Simulation summary

compound, symmetry, case, expt., theory, remark, result
Al₄As₈Ga₃In, No. 5, -, -, vdW-DF-C09, -, calculated energy gap 0.88 eV
B2 FeSi, -, "+1.5% equibiaxial strain in (111), other strain components zero", "unstrained FeSi (P213): band gap 0.04 eV (approximate value, correlation-induced gap)", r2SCAN+rVV10, -, calculated energy gap 0.00 eV
AuNi₉Sb₂, No. 123, -, -, SevenNet-l3i5 (machine-learned potential), without LO-TO splitting, highest-frequency Γ mode without LO–TO splitting 226 cm⁻¹
Hg₂MgTe₄Zn, No. 115, +1% uniaxial deformation along [001], -, CHGNet 0.3.0 (machine-learned potential), -, ΔE vs. the undeformed cell 0.054 meV/atom; uniaxial tensile stress (negative in compression) 0.051 GPa
As₂P₃TeY₆, No. 12, -, -, GGA-PBEsol, -, bulk elastic modulus 85 GPa
C₇Fe₂Ho₅, No. 65, -, -, GGA-PBE, -, E_f -0.26 eV per atom
Co₂GeMn, No. 225, ε_biax = -0.8% in the (001) plane, "unstrained Co2GeMn (L21 Heusler, Fm-3m): band gap 0 eV (metallic, no gap)", BLYP, -, calculated energy gap 0.00 eV
MgN₂Ti, No. 166, -, -, GGA-PBEsol, -, E_f -1.46 eV per atom
Fe₃In, No. 194, -, -, MS-PBEl, -, magnetization M 1.87 μB per atom
CdHgSSe, No. 156, -, -, r²SCAN, doubtful: the gap is so narrow that the bands may be inverted, direction-averaged hole mass m_h (harmonic mean) 0.089 m0
HfO₄Pb, No. 65, cell parameters taken from HfSnO₄, -, DD-PBE0, -, calculated min. direct gap 3.466 eV
AgAu₂PSe₄, No. 121, -, -, GGA-PBEsol, -, E_f 0.05 eV per atom
Zr3TiO8, I-42m, +0.8% biaxial strain in the (001) plane, -, mBJ, doubtful, electron band mass 3.02 m0
Ru₄Ti₅W, No. 123, -, -, WC, -, density of electronic states g(E) within roughly 0.2 eV on either side of the Fermi level 0.465 states/eV per atom
KSe₂V, No. 194, -, -, DFT-LDA, -, direction-averaged hole mass m_h (harmonic mean) 0.859 m0; modulus of rigidity (Hill average) 44.39 GPa; E_Hill 109.3 GPa; C11 121.8 GPa; C12 42.92 GPa
Au₄Br₈CdHg, No. 38, -, -, optB88-vdW, doubtful: it relaxed to a cell whose proportions differ from the given one's by over 8%, electron band mass 0.33 m0
AlGaLa₂O₆, No. 148, -, -, SevenNet-0 (machine-learned potential), -, lowest q = 0 optical phonon frequency ν_opt (minus sign if imaginary) 32.18 cm⁻¹
Fe₃RuTi₄, No. 139, at a pressure of 2 GPa, -, GGA-PBEsol, "doubtful: the average over energy may be far from the value at the Fermi level itself, and can even change the other way", density of electronic states g(E) within roughly 0.4 eV on either side of the Fermi level 0.462 states/eV per atom
Li₇Ni₂, No. 162, -, -, r²SCAN, -, E_f 0.14 eV per atom
AlCNb₂ MAX phase, No. 194, +3.6% uniaxial deformation along [112̄0], -, PET-MAD-S 1.6 (machine-learned potential), -, atomic volume 14.8 Å³ per atom
BaCeMn2O6, P4/mmm, -, -, optB86b-vdW+SOC, -, density of electronic states g(E) within roughly 0.2 eV on either side of the Fermi level 0.882 states/eV per atom; largest atomic spin magnetic moment 3.189 Bohr magnetons; largest single-atom μ_orb (magnitude) 0.488 Bohr magnetons
AlNi₉Sn₂, No. 123, -, -, MACE-MPA-0 (machine-learned potential), -, modulus of rigidity (Hill average) 79.79 GPa; E_Hill 207.0 GPa; C11 247.6 GPa; C12 132.7 GPa; C13 136.7 GPa; C33 225.1 GPa
C9H5N, P-1, -0.75% biaxial strain in the (001) plane, -, r2SCAN+rVV10, -, direction-averaged hole mass m_h (harmonic mean) 3.513 m0; ΔE vs. the undeformed cell 0.085 meV/atom; direction-averaged in-plane stress σ_ip (positive for tension) -0.177 GPa
MgPd₄Pt₄, No. 139, -, -, EAM (force field), -, lowest q = 0 optical phonon frequency ν_opt (minus sign if imaginary) 85.23 cm⁻¹
Mo₄Se₁₀Ta, No. 1, at a pressure of 3 GPa, -, r2SCAN+D3(BJ), -, density of electronic states g(E) within roughly 0.4 eV on either side of the Fermi level 0.304 states/eV per atom
AlAs₄In₆Sb₃, No. 160, -, -, mBEEF, doubtful, density of electronic states g(E) within roughly 0.4 eV on either side of the Fermi level 0.480 states/eV per atom
NaRbS₂Zn, No. 15, -, -, MACE-MPA-0 (machine-learned potential), -, atomic volume 26.2 Å³ per atom
Nb₂Ru₃V₃, No. 65, -, -, GGA-PBEsol, -, atomic volume 14.2 Å³ per atom
Au₂GaInS₄, No. 17, -, -, MGGAC, -, calculated min. direct gap 0.499 eV
CoNi₃Ru₆, No. 99, cell parameters taken from Fe₆CoNi₃, -, GGA-PBEsol, -, average nearest-neighbour interatomic distance 2.450 angstrom; mean distance d_avg of the 12 nearest atoms from the Ru site 2.494 angstrom
InN₃Ti₄, No. 194, -, -, WC, doubtful: it includes the strain energy of another functional's geometry, E_f -1.56 eV per atom
Br₂I₄NbRb₂, No. 12, -, -, revTPSS, -, calculated energy gap 0.00 eV